First-principles data

Formula, Symmetry, Case, measured, Method, Remark, Result
trigonal Al2 Ga1 In9 Se12, P31m, -, -, vdW-DF2, doubtful: it includes the strain energy of another functional's geometry, formation energy -0.5 eV per atom
CuAu-ordered Ga0.5Al0.5N, -, -, -, HSE06@PBE, -, calculated largest spacing between adjacent energy levels near the Fermi level 4.183 eV; calculated energy gap between occupied and unoccupied states 4.183 eV
Al2Ga2PSb3, Amm2, "neutral Li interstitial, 32-atom cell, from the pure elements", -, DFT (LDA), doubtful: it includes the strain energy of another functional's geometry, energy of formation -0.3 eV
orthorhombic La2 O4 Sr1, Cmcm, -, -, BLYP, -, formation energy -3.5 eV per atom
cubic Cl8 K6 Mn1, Fm-3m, -, -, PET-OMat-S (machine-learned potential), -, V/N 33 Å³/atom
orthorhombic ordered NiGe0.5Si0.5, Pmc21, "(010) face, 5.7 Å film", -, DFT (LDA), doubtful: it includes the strain energy of another functional's geometry, surface energy 2.3 J m-2
tetragonal MgNb2O6 (magnesium metaniobate), P-421m, -, "MgNb2O6 (Pbcn): optical gap 4.2 eV (single crystal, 15 K, optical absorption edge)", DFT-PBEsol, -, calculated minimum direct energy gap 2.450 eV
monoclinic Bi1 In1 Se3, P21/m, "ultrathin sheet, 1 layer", -, PBE0@PBE, -, ionization potential 6.3 eV
hexagonal Ag1 Au2 Sn3, P-6m2, -, -, MACE-MPA-0 (machine-learned potential), -, G_H 12.51 GPa; Hill-averaged Young's modulus 35.20 GPa; elastic stiffness coefficient c11 77.08 GPa; elastic stiffness coefficient c12 64.46 GPa; elastic stiffness coefficient c13 46.01 GPa; elastic stiffness coefficient c33 101.5 GPa
orthorhombic B2 Fe1 Ni1, Pmn21, "(010) face, 5.1 Å film", -, DFT-PBEsol, doubtful, mean NN distance 1.915 Å; z_max − z_min of the slab's atomic positions 3.949 Å; shortest interatomic distance 1.811 Å
Zn5S4Te, I-4m2, -, -, Stillinger-Weber (force field), -, V/N 22 Å³/atom
rhombohedral Al2S3 (dialuminum trisulfide), R-3c, "neutral vacant S site, 30-atom cell", -, DFT-PBEsol, -, mean radial shift ⟨Δr⟩ of the defect's first neighbours (negative if inward) -0.191 Å; maximum change in position of a host atom 0.541 Å
orthorhombic O4 Ta1 V1, Cmmm, "(100) face, 13.1 Å film", -, DFT-PBE, -, calculated electronic band gap 0.0 eV
tetragonal Cu1 O2 Sn1, P4mm, "ultrathin sheet, 4 layers", -, PBE+D3, doubtful, workfunction 5.0 eV
antifluorite dipotassium selenide, -, -, formation enthalpy -375 kJ/mol (cubic), PBE+D3, doubtful: it includes the strain energy of another functional's geometry, formation energy -1.1 eV per atom
ThCr2Si2-type BaPd2As2, I4/mmm, "(100) surface, 4.5 Å film", "bulk BaPd2As2 (I4/mmm): band gap 0 eV (a metal, no gap)", PW91, -, calculated electronic band gap 0.0 eV
orthorhombic Ge1 Si1 Ta1, Fdd2, "(010) face, 8.7 Å film", -, DFT-PBE, -, electronic density of states near the Fermi level (within about 0.2 eV) 0.799 states/eV per atom
rhombohedral As2 Be1 Ge1, R3m, "(11-20) face, 5.8 Å film", -, DFT-PBE, doubtful, electronic density of states near the Fermi level (within about 0.2 eV) 0.261 states/eV per atom
tetragonal Fe2 N1 Ni1 O1, I4mm, "(110) face, 4.0 Å film", -, DFT-PBE, doubtful, electronic density of states near the Fermi level (within about 0.2 eV) 0.843 states/eV per atom
TiVSi4, F222, -, -, AM05, doubtful: it includes the strain energy of another functional's geometry, formation energy -0.7 eV per atom
rhombohedral Al2CO (aluminium monoxycarbide), R3m, -, -, MACE-MPA-0 (machine-learned potential), -, V/N 12 Å³/atom
Lu2TaNbO8, P2, "neutral Lu vacancy (site 1 of 2), 24-atom cell", -, revPBE, -, net spin magnetization integrated over the cell 3.001 μ_B; largest on-site spin moment 0.432 μ_B
β-Cu2HgI4, I-42m, "(101) surface, 5.4 Å film", -, DFT (LDA), -, surface energy 0.3 J m-2
monoclinic Al5 In1, P2/m, -, -, DFT-PBEsol, -, calculated electronic band gap 0.0 eV